{"compound": "La2TiBiO6", "space_group": "P4/mmm", "method": "PET-OMat-S (machine-learned potential)", "cell volume per atom [Å³ per atom]": 15.2}
{"compound": "Ga5P2As2Sb", "space_group": "I-4m2", "system": "+1.2% (001) biaxial strain", "method": "PBEsol", "cell volume per atom [Å³ per atom]": 23.0}
{"compound": "PbSi7C8", "space_group": "P3m1", "system": "-2% uniaxial strain along [0001]", "method": "PBE", "cell volume per atom [Å³ per atom]": 11.2}
{"compound": "HfGe3Si2N8", "space_group": "Pm", "method": "r2SCAN", "cell volume per atom [Å³ per atom]": 12.4}
{"compound": "GaAlN2", "space_group": "R-3m", "method": "LDA", "cell volume per atom [Å³ per atom]": 8.7}
{"compound": "Mo2SSe3", "space_group": "Pmn21", "system": "-0.8% (001) biaxial strain", "method": "MACE-MPA-0+D3(BJ) (machine-learned potential)", "cell volume per atom [Å³ per atom]": 19.5}
{"compound": "InVNbO6", "space_group": "P42nm", "method": "PBE+U", "cell volume per atom [Å³ per atom]": 11.9}
{"compound": "InGaZnO4", "space_group": "R3m", "system": "-1.2% (0001) biaxial strain", "method": "PBE", "cell volume per atom [Å³ per atom]": 12.2}
{"compound": "ZrZn3", "space_group": "Fm-3m", "method": "r2SCAN", "cell volume per atom [Å³ per atom]": 16.0}
{"compound": "MoReS2Se2", "space_group": "P3m1", "method": "rev-vdW-DF2", "cell volume per atom [Å³ per atom]": 18.8}
{"compound": "SeS2", "space_group": "C2", "system": "at p = 4 GPa", "method": "PET-MAD-S 1.6+D3(BJ) (machine-learned potential)", "cell volume per atom [Å³ per atom]": 21.1}
{"compound": "GaAlAs2", "space_group": "Cm", "system": "+1.5% uniaxial strain along [100]", "method": "PBEsol", "cell volume per atom [Å³ per atom]": 23.2}
{"compound": "Re", "space_group": "P63/mmc", "system": "+1% uniaxial deformation along [0001]", "method": "PBEsol", "cell volume per atom [Å³ per atom]": 14.6}
{"compound": "Sn2Ge5Si", "space_group": "R3m", "method": "r2SCAN", "cell volume per atom [Å³ per atom]": 25.5}
{"compound": "TiCu", "space_group": "P4/nmm", "system": "-1.5% (001) biaxial strain", "method": "LDA", "cell volume per atom [Å³ per atom]": 13.2, "measured": "unstrained TiCu (P4/nmm): volume 14.22 Å³/atom (diffraction)"}
{"compound": "Al3InP4", "space_group": "P-43m", "system": "+1% uniaxial deformation along [001]", "method": "PBE+D3(BJ)", "cell volume per atom [Å³ per atom]": 21.8}
{"compound": "W2MoSi6", "space_group": "C222", "method": "PET-MAD-S 1.6 (machine-learned potential)", "cell volume per atom [Å³ per atom]": 13.3}
{"compound": "VCo2NiSi2", "space_group": "P21/m", "method": "SevenNet-l3i5 (machine-learned potential)", "cell volume per atom [Å³ per atom]": 11.5}
{"compound": "PtPdTe2Se2", "space_group": "P3m1", "method": "PET-MAD-S 1.6 (machine-learned potential)", "cell volume per atom [Å³ per atom]": 23.3}
{"compound": "rock-salt LuS", "space_group": "Fm-3m", "method": "r2SCAN", "cell volume per atom [Å³ per atom]": 19.2, "measured": "volume 18.85 Å³/atom (diffraction)"}
{"compound": "Mo2S3Se", "space_group": "P-3m1", "method": "LDA", "cell volume per atom [Å³ per atom]": 17.7}
{"compound": "AgCu4", "space_group": "C2/m", "system": "+2% (100) biaxial strain", "method": "r2SCAN", "cell volume per atom [Å³ per atom]": 12.8}
{"compound": "Pb3SnTi2O9", "space_group": "Cmmm", "system": "at p = 1.5 GPa", "method": "r2SCAN", "cell volume per atom [Å³ per atom]": 12.6}
{"compound": "TaNb2P3", "space_group": "Immm", "method": "LDA", "cell volume per atom [Å³ per atom]": 15.6}